Calculated properties

Formula; Space group; Functional; Volume [Å³ per atom]; experiment
CuBiS₂; Pnma; PET-OMat-S (machine-learned potential); 22.4; volume 21.85 Å³/atom (diffraction)
Ga₂InPAs₂; I-4m2; PET-OMAD-S (machine-learned potential); 23.5; -
SeS₂; C2; PBE+D3(BJ); 23.7; -
Ta₃ZrNb₂N₃; Cm; PBEsol; 13.5; -
CuAl₃; P4/mmm; SevenNet-0 (machine-learned potential); 15.0; -
NbMoS4; C2/m; vdW-DF-C09; 18.1; -
monoclinic InTaO₄; -; PET-OMAD-S (machine-learned potential); 12.1; volume 11.98 Å³/atom (diffraction)
K₂MoO₄; C2/m; r²SCAN; 18.1; volume 18.21 Å³/atom (diffraction)
orthorhombic NiGe; -; PET-OMat-S (machine-learned potential); 13.6; volume 13.40 Å³/atom (diffraction)
ZrSi2N4; Cc; SevenNet-l3i5+D3(BJ) (machine-learned potential); 10.8; -
BaAlBTiO₆; R3; MACE-MPA-0 (machine-learned potential); 13.5; -
ThCo₂Si₂; I4/mmm; MACE-MPA-0 (machine-learned potential); 15.6; -
In₂AlGaSe₂Te₂; Pm; PET-OMat-S+D3(BJ) (machine-learned potential); 29.6; -
In₄Ga₄P₂Sb₅As; Fmm2; PBE; 29.7; -
AlAg; P4/mmm; EAM (force field); 16.7; AlAg (R-3m): volume 17.18 Å³/atom (diffraction)
corundum-type In₂O₃; R-3c; LDA; 12.3; volume 12.61 Å³/atom (diffraction)
YNi5; P6/mmm; PET-OMat-S (machine-learned potential); 13.5; volume 13.58 Å³/atom (diffraction)
Ca₄TeSe₃; Pm-3m; LDA; 26.1; -
YGa3N4; Pm; PBE; 13.3; -
Ge₃Sn; Pmn2₁; r²SCAN; 25.7; -
Mg₆SiSnGe; Imm2; PBE; 23.2; -
BeNi; R-3m; r²SCAN; 8.7; -
SnGeSb₄Se₈; Cm; PET-OMat-S+D3(BJ) (machine-learned potential); 26.2; -
GaScAl2O6; P21/c; PBE; 10.1; -